According to LDA, Zn2Sn2AsBiSb2 (space group C2) has a V/N of 29.1 A^3/atom.
According to SevenNet-l3i5 (machine-learned potential), TaAuAl (space group P6₃/mmc, No. 194) (remark: without LO-TO splitting) has a top zone-centre optical mode of 270 1/cm.
At the GGA-PBEsol level, WV₂B₆ (space group P6/mmm, No. 191) (remark: without LO-TO splitting) shows a top zone-centre optical mode of 992 1/cm.
According to GGA-PBEsol, TiBiS₂ (space group P6̄m2, No. 187) has a V/N of 21.0 A^3/atom.
At the SCAN+rVV10 level, Th₂N₂ClF (space group R3m, No. 160) (remark: doubtful: it includes the strain energy of another functional's geometry) shows a mixing energy relative to ThNF and ThNCl in the R3̄m structure of 19.07 meV/atom.
According to r²SCAN+D3(BJ), Cs₃RbN₆Br₂ (space group P4, No. 75) (in the Cs₃RbN₆I₂ lattice) has a mean electronic dielectric constant ε_∞ of 2.525, a static refractive index n(0) averaged over directions of 1.589 and a Δn (n_e − n_o) of -0.092.
According to r²SCAN, SiGe4C (space group P3m1) (at 6 GPa) has a softest optical mode frequency at q = 0 (negative if unstable) of 64.57 1/cm.
According to PET-MAD-S 1.6+D3(BJ) (machine-learned potential), CdHgZn₂S₄ (space group R3m, No. 160) has a Voigt–Reuss–Hill shear modulus of 20.05 GPa, a VRH Young's modulus of 54.67 GPa, a c11 of 94.70 GPa, a c12 of 50.32 GPa, a c13 of 46.88 GPa and a c33 of 124.8 GPa.
At the LDA level, CsBiS₂ (space group R3̄m, No. 166) shows a V/N of 28.7 A^3/atom.
According to GGA-PBEsol, BaSr₃O₄ (space group Cmmm, No. 65) has a heat of formation of -2.74 eV/atom.
According to vdW-DF3-opt2, ZrIr5P (space group P4/mmm) has a V/N of 15.1 A^3/atom.
At the HSE level, La₄N₂S₂Se (space group C2/m, No. 12) shows a ρ_calc of 5.194 g cm⁻³, a ⟨d_NN⟩ of 2.508 Å, an a of 13.81 Å, a cell length b of 4.100 Å, a lattice constant c of 10.71 Å and an interaxial angle β in the conventional cell of 130.0 deg.
According to HISS, SiGe₇ (space group P4̄m2, No. 115) (-3% [110] uniaxial strain, lateral dimensions fixed) has a computed direct band gap of 1.253 eV, an E_strained − E_unstrained of 9.355 meV/atom and a uniaxial stress (tension positive) of -4.587 GPa.
According to r²SCAN+D3(BJ), KNaNb₂O₆ (space group Pm, No. 6) (-2.25% (001) biaxial strain, out-of-plane dimension fixed) has a mean electronic dielectric constant ε_∞ of 4.888 and a static refractive index n(0) averaged over directions of 2.211. In the lab, Na0.5K0.5NbO3 (alloy, Amm2) shows a refractive index of 2.23 (film, at 670 nm, along c, 298 K, approximate value, waveguide refractometry). In the lab, unstrained KNaNb2O6 (alloy, Amm2) shows an electronic permittivity of 4.8 (99% dense, 295 K, oscillator fit to infrared reflectivity and THz spectra).
At the PET-OMAD-S (machine-learned potential) level, InGaPBi (space group P2221) shows a K_0 of 50 GPa.
According to DD-RSH-CAM, NaCdPO₄ (space group I4̄, No. 82) has a computed band-gap energy of 7.87 eV.
According to DD-RSH-CAM, CsNaTe (space group P6̄m2, No. 187) has a computed band-gap energy of 3.13 eV.
At the GGA-PBEsol level, Al₂CO (space group P4̄m2, No. 115) (biaxial ε_∥ = +2%, (001) plane) (remark: without LO-TO splitting) shows a top zone-centre optical mode of 784 1/cm.
At the MACE-MPA-0 (machine-learned potential) level, Na₂InSbIBr₅ (space group P1, No. 1) shows a Voigt–Reuss–Hill shear modulus of 4.71 GPa, a VRH Young's modulus of 12.77 GPa, a maximum zone-centre phonon frequency ω_max of the modelled cell of 158.5 1/cm, a mixing energy relative to Na₂InSbI₆ and Na₂InSbBr₆ in the R3 structure of 5.172 meV/atom, a Poisson's ratio (Voigt–Reuss–Hill average) of 0.355 and a polycrystalline longitudinal elastic wave velocity v_l of 2.386 km/s.
At the GGA-PBEsol level, Sc₂InYN₄ (space group P2/m, No. 10) shows a heat of formation of -1.45 eV/atom.
According to MACE-MPA-0 (machine-learned potential), Sc₄As₃S (space group Cmmm, No. 65) has a heat of formation of -1.52 eV/atom.
At the HISS level, Ta₆MoW₃ (space group Amm2, No. 38) shows a DOS within ~0.2 eV of E_F of 0.699 states/eV per atom.
According to LDA, L12 PdCu₃ has a DOS within ~0.2 eV of E_F of 0.374 states/eV per atom and an average band velocity magnitude at E_F of 7.023 10⁵ m/s.
According to GGA-PBEsol, Cd2SnPbGe2P2As2 (space group P1) (+0.8% biaxial strain in the (100) plane) has a DOS within ~0.2 eV of E_F of 0.133 states/eV per atom, an E_strained − E_unstrained of 0.811 meV/atom and a mean in-plane stress σ_∥ (positive = tensile) of 0.669 GPa.
According to GGA-PBEsol, BaV2O6 (space group C2/m) has a ⟨d⟩ from the Ba site to its 6 NNs of 2.607 Å.
At the LDA level, Cu2InBSe4 (space group I-4) shows a heat of formation of -0.24 eV/atom.
According to r²SCAN+rVV10, MgYNO (space group P4/mmm, No. 123) has an average electron effective mass of 0.30 m0.
According to HSE, AgAuZnGeSe₄ (space group I4̄, No. 82) has a computed band-gap energy of 0.76 eV.
According to GGA-PBEsol, Mg2La3Ag (space group P4/mmm) has a ρ(300 K) of 81.1 μΩ·cm.
At the mBEEF level, LaYAuGe (space group Amm2) shows a V/N of 25.6 A^3/atom.
According to PBEsol+SOC, Sr2Fe2OSe2F2 (space group I4/mmm) (at 8 GPa) has a net magnetization of 0.81 μB/atom.
According to GGA-PBEsol, Cd₄Zn₄S₅Se₃ (space group R3m, No. 160) (in the Mg₄Zn₄S₅Se₃ lattice) has a computed direct band gap of 0.751 eV.